Computed values

[DFT-PBE] ordered Mg0.5Zn0.5O (space group #156), ε_[0001] = +3.6%, uniaxial: static relative permittivity = 8.0
[rev-vdW-DF2] CsScCl4 (space group P42/nmc), +2% biaxial strain in the (001) plane (remark: doubtful): conduction-band effective mass = 4.33 m₀
[HSE06@PBE] O2SnZn (space group #99): theoretical bandgap = 2.23 eV
[PET-MAD-S 1.6 (machine-learned potential)] HfO5W (space group #51), 10 GPa: lowest optical-branch frequency at the BZ center (negative for an imaginary mode) = -211.9 cm⁻¹
[SevenNet-0 (machine-learned potential)] beta-CoGa, +1% (110) biaxial strain: lowest optical-branch frequency at the BZ center (negative for an imaginary mode) = 174.1 cm⁻¹
[DFT-PBE] Ti3NbO8 (space group P-4m2): magnetization M = 0.07 Bohr magnetons per atom
[DFT-PBEsol] Ag (space group Fm-3m): density = 10.77 g/cm^3, average distance from each atom to its closest neighbor = 2.866 Å, cell length a = 4.053 Å, Ag-site bond length averaged over the 12 nearest neighbours = 2.866 Å [observed: density 10.5 g/cm³ (pure), a = 4.085 Å (fcc)]
[DFT-PBE] zinc-blende GaN (space group #216): static relative permittivity = 11.0 [observed: static permittivity 9.4 (zincblende, 300 K)]
[DFT (r2SCAN)] MoRu2IrO8 (space group Imm2), at 10 GPa: cell length a = 6.379 Å, unit-cell parameter b = 6.499 Å, c-axis lattice parameter = 5.993 Å, density = 8.264 g/cm^3, average distance from each atom to its closest neighbor = 1.926 Å, Mo-site bond length averaged over the 6 nearest neighbours = 1.939 Å
[PET-OMAD-S (machine-learned potential)] Al2NP2Sb (space group #119): ΔEf = -0.22 eV atom⁻¹
[PBEsol0] Cd2HgS3 (space group #156): theoretical bandgap = 1.61 eV
[HSE06@PBE] ordered AlP0.5Sb0.5 (space group #160): theoretical lowest direct bandgap = 1.044 eV
[DFT-PBE] AgIn2 (space group #160): cell volume per atom = 23.5 Å³ per atom [observed: AgIn2 (I4/mcm): volume 22.17 Å³/atom (diffraction)]
[rev-vdW-DF2] ZrWO5 (space group Pm), +2% biaxial strain in the (001) plane: cell volume per atom = 14.0 Å³ per atom
[DFT-PBEsol] AuBr4Ga, two-dimensional crystal, cell parameters taken from AgGaBr4: ionization energy = 5.54 eV
[DFT-PBEsol] CK6Se (space group #166): cell volume per atom = 43.2 Å³ per atom